DFT results

When orthorhombic CrTi2O6 [Cmmm, orthorhombic] is calculated with DFT (r2SCAN), the calculated density is 4.44 g/cm³, the decomposition energy ΔEd (compound minus competing phases) is 37 meV per atom, the atomization energy per atom is 6.23 eV per atom and the density of states at the Fermi energy is 0.14 per eV per atom.
When orthorhombic Ba8Hf3Sb4O24 [Cmmm, orthorhombic] is calculated with hybrid DFT (HSE06), the calculated VBM–CBM gap is 4.86 eV.
When tetragonal Zn(NO3)2 [I-42d, tetragonal] is calculated with r2SCAN+U+rVV10, the magnetization M is 0.00 μ_B/atom.
When hexagonal Zr2N2Te [P6_3/mmc, hexagonal] is calculated with hybrid DFT (HSE06), the magnetization M is 0.00 μ_B/atom.
We ran PBE0 on monoclinic Li15MnO7N [Pm, monoclinic] and found that its heat of formation is -1.58 eV per atom.
When orthorhombic LaTh2Ru3 [Pmmn, orthorhombic] is calculated with r2SCAN, harmonic, the frequency of the lowest-lying optic mode at the Brillouin-zone centre (r²SCAN, imaginary taken as negative) is -22 cm⁻¹, the r2SCAN maximum zone-center phonon frequency without the nonanalytic correction is 167 cm⁻¹, the r2SCAN minimum phonon frequency ω_min over cell-doubling modes (< 0 if imaginary) is -37 cm⁻¹, the max. imag. phonon freq. (r2SCAN, listed as negative, 0 if none) is -37 cm⁻¹ and the highest frequency in the r²SCAN phonon dispersion is 167 cm⁻¹.
We ran DFT (r2SCAN) on LaPd6ThSe4S4 [P23] and found that its heat of formation is -1.03 eV per atom.
When orthorhombic Cs4CaIn2As4 [Pccm, orthorhombic] is calculated with DFT (r2SCAN), the calculated density is 4.24 g/cm³, the decomposition energy ΔEd (compound minus competing phases) is 11 meV per atom and the atomization energy per atom is 2.64 eV per atom.
We ran r2SCAN+rVV10 on the (130) surface of SnGe9 [I-4] and found that its E_surf is 1.25 J/m².
When monoclinic ZnVO3F [C2/m, monoclinic] is calculated with r2SCAN+rVV10, the volume is 11.4 Å³ per atom.
We ran DFT (r2SCAN) on orthorhombic CoTi2Ta3O12 [Cmmm, orthorhombic] and found that its calculated density is 7.36 g/cm³, its decomposition energy ΔEd (compound minus competing phases) is 61 meV per atom, its atomization energy per atom is 6.93 eV per atom and its density of states at the Fermi energy is 0.33 per eV per atom.
When orthorhombic Pd37Se6 [Amm2, orthorhombic] is calculated with r2SCAN+rVV10, the calculated density is 10.35 g/cm³, the decomposition energy ΔEd (compound minus competing phases) is 43 meV per atom, the atomization energy per atom is 4.28 eV per atom and the density of states at the Fermi energy is 1.07 per eV per atom.
When ThRhAsO [P4/nmm] is calculated with DFT (r2SCAN), the shear modulus μ is 79 GPa and the Young's modulus (Y) is 204 GPa.
We ran DFT (r2SCAN) on trigonal V2O5 [P-3m1, trigonal] (spin polarisation off) and found that its heat of formation is -2.42 eV per atom. As measured, V2O5 (Pmmn) has a formation enthalpy of -373 kcal/mol (298 K).
When monoclinic SrCa(O2)(OH)2 [P2_1/m, monoclinic] is calculated with DFT (r2SCAN), the heat of formation is -2.02 eV per atom.
When orthorhombic CuPSe2 [Pbcn, orthorhombic] is calculated with hybrid DFT (HSE06), the calculated VBM–CBM gap is 1.25 eV.
When orthorhombic BaAu2Te2 [Fmmm, orthorhombic] is calculated with r2SCAN+rVV10, the volume is 30.9 Å³ per atom.
When orthorhombic Rb3ScAs2 [Ibam, orthorhombic] is calculated with hybrid DFT (HSE06), the calculated VBM–CBM gap is 1.19 eV.
We ran DFT (r2SCAN) on ThNbC2 [Pnma] and found that its E_surf for the lowest-energy termination of the most easily formed face is 1.10 J/m² and its electron work function for the energetically most favorable surface orientation and termination is 2.70 eV.
When trigonal Hf2(CN2)N2 [P-3m1, trigonal] is calculated with hybrid DFT (HSE06), the volume is 12.3 Å³ per atom.
When rhombohedral YBiO3 [R3c, rhombohedral] is calculated with DFT (r2SCAN), the volume is 15.9 Å³ per atom.
When the (20-25) surface of Sb(N3)3 [R-3] is calculated with r2SCAN+rVV10, the E_surf is 0.20 J/m².
When rhombohedral NaSr3Th2Cu5Si5 [R3m, rhombohedral] is calculated with r2SCAN+rVV10, the calculated VBM–CBM gap is 0.00 eV.
When monoclinic AlCl3 [C2/m, monoclinic] (spin polarisation off) is calculated with DFT (r2SCAN), the volume is 23.4 Å³ per atom. Measurements on AlCl3 (C2/m) find a volume of 22.09 Å³/atom (diffraction).